{"formula": "hexagonal VMoP2I2", "sg": "P-6m2", "case": "pressurized to 1.5 GPa", "xc": "HSEsol", "remark": "doubtful", "net spin moment [μB per atom]": 0.52}
{"formula": "Ta4WC5", "sg": "C2/m", "xc": "PET-OMAD-S (machine-learned potential)", "lowest zone-center optical phonon frequency (negative if imaginary) [cm⁻¹]": -52.61}
{"formula": "normal spinel SnMg2O4", "case": "pressurized to 5 GPa", "experimental value": "SnMg2O4 (alloy, Fd-3m) at ambient pressure: static permittivity 7.6 (microwave cavity)", "xc": "GGA-PBEsol", "static dielectric constant ε_0": 9.4}
{"formula": "tetragonal ZrAl2CaO6", "sg": "P4/mmm", "xc": "GGA-PBEsol", "cell volume per atom [Å³/atom]": 9.7}
{"formula": "trigonal SnCdAg2", "sg": "P3m1", "xc": "GGA-PBE", "cell length a [angstrom]": 3.192, "unit-cell parameter c [angstrom]": 9.775, "density ρ [g/cc]": 8.604, "nearest-neighbor distance averaged over all atoms [angstrom]": 2.952, "minimum first-shell distance around Sn [angstrom]": 3.081, "distance from tin to the furthest atom in its first coordination sphere [angstrom]": 3.330}
{"formula": "hexagonal BN", "case": "[0001] axis strained uniaxially by +1%", "xc": "non-SCC DFTB+LJ (tight binding)", "remark": "doubtful", "harmonic average of the effective mass of holes over crystal directions [m₀]": 0.939}
{"formula": "tetragonal ordered Cd0.2Zn0.8Te", "sg": "I-4m2", "case": "under biaxial strain of +1% in the (001) plane", "xc": "GGA-PBE", "E_strain [meV atom⁻¹]": 0.912, "avg. in-plane stress (+ = tension) [GPa]": 0.537}
{"formula": "monoclinic YGaIn2N4", "sg": "Pm", "xc": "TASK", "harmonic average of the effective mass of holes over crystal directions [m₀]": 1.922}
{"formula": "orthorhombic HfSiO4", "sg": "Cmmm", "experimental value": "HfSiO4 (I41/amd): formation enthalpy -2050 kJ/mol (powder, 298 K, drop solution calorimetry)", "xc": "GGA-PBEsol", "remark": "doubtful: it includes the strain energy of another functional's geometry", "formation energy from the elements [eV atom⁻¹]": -3.02}
{"formula": "tetragonal SnTiPb2O6", "sg": "P4/mmm", "xc": "TASK", "calculated band gap [eV]": 2.63}
{"formula": "trigonal Sn2CuAu", "sg": "P3m1", "case": "under biaxial strain of -3.6% in the (0001) plane", "xc": "GGA-PBE", "cell volume per atom [Å³/atom]": 20.6}
{"formula": "CuAu-type InCuSe2", "experimental value": "InCuSe2 (I-42d): volume 24.24 Å³/atom (diffraction)", "xc": "LDA", "cell volume per atom [Å³/atom]": 24.0}
{"formula": "tetragonal RhZrSr3O7", "sg": "I4mm", "xc": "GGA-PBEsol", "density ρ [g/cc]": 5.705, "nearest-neighbor distance averaged over all atoms [angstrom]": 2.132, "cell length a [angstrom]": 4.020, "unit-cell parameter c [angstrom]": 20.49, "average of the 6 shortest interatomic distances from the Rh site [angstrom]": 2.001}
{"formula": "cubic AlCs3F6", "case": "uniaxial ε_[110] = +1%, ε_⊥ = 0", "xc": "r²SCAN", "lowest zone-center optical phonon frequency (negative if imaginary) [cm⁻¹]": -36.82, "mean clamped-ion dielectric constant": 2.197, "zero-frequency electronic refractive index (directional average)": 1.482}
{"formula": "tetragonal TiLi2F6", "sg": "P4_2/mnm", "case": "[100] axis strained uniaxially by -0.5%", "experimental value": "unstrained TiLi2F6 (P42/mnm): volume 10.64 Å³/atom (diffraction)", "xc": "GGA-PBE", "cell volume per atom [Å³/atom]": 11.2}
{"formula": "monoclinic ordered Ta0.5Nb0.5P", "sg": "Cm", "case": "pressurized to 3 GPa", "xc": "GGA-PBE", "cell volume per atom [Å³/atom]": 15.7}
{"formula": "rhombohedral VErC2", "sg": "R-3m", "xc": "SevenNet-0 (machine-learned potential)", "formation energy from the elements [eV atom⁻¹]": -0.40}
{"formula": "trigonal HfSSe", "sg": "P-3m1", "xc": "r²SCAN+rVV10", "calculated band gap [eV]": 0.48}
{"formula": "WSSe", "sg": "P-6m2", "experimental value": "WSSe (alloy, P63/mmc): optical gap 1.77 eV (1 layer, micro-photoluminescence peak)", "xc": "HSEsol", "calculated smallest direct gap [eV]": 1.498}
{"formula": "wurtzite ZnO", "sg": "P63mc", "experimental value": "highest zone-centre phonon 551.7 cm⁻¹ (single crystal, 10 K, inelastic neutron scattering)", "xc": "GGA-PBE", "remark": "without LO-TO splitting", "highest optical phonon frequency at Γ [cm⁻¹]": 511}
{"formula": "Li2TaVO6", "sg": "P4/m", "xc": "HSE", "calculated smallest direct gap [eV]": 2.092}
{"formula": "rhombohedral AlGaO3", "sg": "R3m", "case": "under biaxial strain of -0.8% in the (11-20) plane", "xc": "GGA-PBEsol", "cell length a [angstrom]": 3.064, "unit-cell parameter c [angstrom]": 17.40, "density ρ [g/cc]": 5.058, "nearest-neighbor distance averaged over all atoms [angstrom]": 1.878, "minimum first-shell distance around O [angstrom]": 1.774, "distance from oxygen to the furthest atom in its first coordination sphere [angstrom]": 2.044}
{"formula": "tetragonal ordered Sr0.5Ca0.5SnO3", "sg": "P4/mmm", "xc": "GGA-PBEsol", "remark": "without LO-TO splitting", "highest optical phonon frequency at Γ [cm⁻¹]": 788}
{"formula": "ZrTiGe4O12", "sg": "C2", "case": "+2.4% shear strain between [001] and [010]", "xc": "MACE-MPA-0 (machine-learned potential)", "E_strain [meV atom⁻¹]": 1.058, "stress in shear [GPa]": 1.000}
{"formula": "BiSbS3", "case": "ultrathin sheet, isotropic in-plane strain of +1.6%", "xc": "GGA-PBEsol", "valence band maximum below the vacuum level [eV]": 6.30}
{"formula": "monoclinic ordered Zr0.5Ti0.5Si0.75Ge0.25", "sg": "Pm", "case": "under +2.25% shear between [100] and [001]", "xc": "optB88-vdW", "density of states within about 0.2 eV of the Fermi energy [states/eV per atom]": 0.287}
{"formula": "cubic ordered Sc0.75In0.25N", "sg": "Pm-3m", "xc": "GGA-PBE", "VRH Poisson's ratio": 0.219, "polycrystalline P-wave velocity [km/s]": 8.241, "aggregate shear-wave velocity V_S [km/s]": 4.942, "elastic Debye temperature θ_D [K]": 713.3}
{"formula": "L12 Ru3Nb", "case": "pressurized to 7.5 GPa", "xc": "MACE-MPA-0 (machine-learned potential)", "lowest zone-center optical phonon frequency (negative if imaginary) [cm⁻¹]": 84.49}
{"formula": "hexagonal SnC", "sg": "P6_3mc", "xc": "GGA-PBEsol", "cell volume per atom [Å³/atom]": 15.9}
{"formula": "tetragonal InSc2N3", "sg": "I4/mmm", "case": "under biaxial strain of -1% in the (001) plane", "xc": "GGA-PBE", "cell length a [angstrom]": 3.203, "unit-cell parameter c [angstrom]": 13.95, "density ρ [g/cc]": 5.726, "nearest-neighbor distance averaged over all atoms [angstrom]": 2.238, "minimum first-shell distance around In [angstrom]": 2.265, "distance from indium to the furthest atom in its first coordination sphere [angstrom]": 2.398}
{"formula": "tetragonal ordered In0.5Ga0.5Te", "sg": "P4/mmm", "xc": "PET-OMAD-S (machine-learned potential)", "formation energy from the elements [eV atom⁻¹]": -0.24}
{"formula": "monoclinic ordered PbGe0.5Si2.5", "sg": "Cm", "case": "[010] axis strained uniaxially by -2%", "xc": "GGA-PBE", "density of states within about 0.2 eV of the Fermi energy [states/eV per atom]": 0.091}